Calculated properties

- CsMgPt5P2 (P4/mmm): r²SCAN+rVV10 average volume per atom 19.1 Å³/atom
- Ba3Cd2O9Zn4 (No. 12): LDA average volume per atom 13.5 Å³/atom
- Ca4GeN4 (P-43n): r2SCAN average volume per atom 14.6 Å³/atom
- Ba2IrRhSb2 (No. 115): r²SCAN+rVV10 average volume per atom 27.4 Å³/atom
- FeOsSiTi (No. 216): r2SCAN average volume per atom 12.5 Å³/atom
- AsB4P3 (No. 121): r2SCAN average volume per atom 12.1 Å³/atom
- HfI6K2 (No. 148): r²SCAN+rVV10 average volume per atom 40.9 Å³/atom
- BiBrCl6 (No. 5): vdW-DF3-opt2 average volume per atom 30.9 Å³/atom
- CsScMo2O8 (P-3m1): r2SCAN average volume per atom 19.9 Å³/atom
- AcN2ThTl (No. 107): r2SCAN average volume per atom 24.6 Å³/atom
- EuNiP (No. 187): r2SCAN average volume per atom 18.5 Å³/atom
- Ca2Cl2O2Zn (No. 139): r²SCAN+rVV10 average volume per atom 16.1 Å³/atom
- Bi4NiSm2 (No. 115): r2SCAN average volume per atom 27.9 Å³/atom
- CsCl-type CuSc: r2SCAN average volume per atom 16.9 Å³/atom [expt.: volume 17.26 Å³/atom (diffraction)]
- Ga4Na (No. 139): r2SCAN average volume per atom 19.6 Å³/atom [expt.: volume 19.96 Å³/atom (diffraction)]
- delafossite AlCuO2 (No. 166): r²SCAN+rVV10 average volume per atom 9.8 Å³/atom [expt.: volume 10.04 Å³/atom (diffraction)]
- RbKBi2O6 (R3): r2SCAN average volume per atom 17.8 Å³/atom
- F6InSc (No. 148): r2SCAN average volume per atom 15.3 Å³/atom
- breithauptite (NiSb) (P63/mmc): r²SCAN+rVV10 average volume per atom 16.9 Å³/atom [expt.: volume 17.22 Å³/atom (diffraction)]
- Rh2Se4Zn (No. 227): r2SCAN average volume per atom 20.4 Å³/atom
- PaSeSi (No. 129): r2SCAN average volume per atom 21.6 Å³/atom
- SrInIO6 (P312): HSE06+D3 average volume per atom 14.4 Å³/atom
- pyrochlore Y2Ti2O7 (Fd-3m): r2SCAN average volume per atom 11.7 Å³/atom [expt.: volume 11.70 Å³/atom (293 K, diffraction)]
- C2ErNi (No. 38): r2SCAN average volume per atom 11.7 Å³/atom
- ScZr (P4/mmm): r2SCAN average volume per atom 23.8 Å³/atom
- AlCu4La (No. 65): BEEF-vdW average volume per atom 17.0 Å³/atom
- TlHCO2 (No. 52): r2SCAN average volume per atom 15.6 Å³/atom
- Bi3Pb4Te9 (No. 166): r2SCAN average volume per atom 35.7 Å³/atom
- Ac2Pt (No. 62): r2SCAN average volume per atom 32.9 Å³/atom
- AsCuGa2S2 (No. 119): r2SCAN average volume per atom 20.0 Å³/atom
- PbPt3Rb2Tl4 (No. 191): r2SCAN average volume per atom 39.1 Å³/atom
- Ba2AuAl (P21/m): r2SCAN average volume per atom 35.6 Å³/atom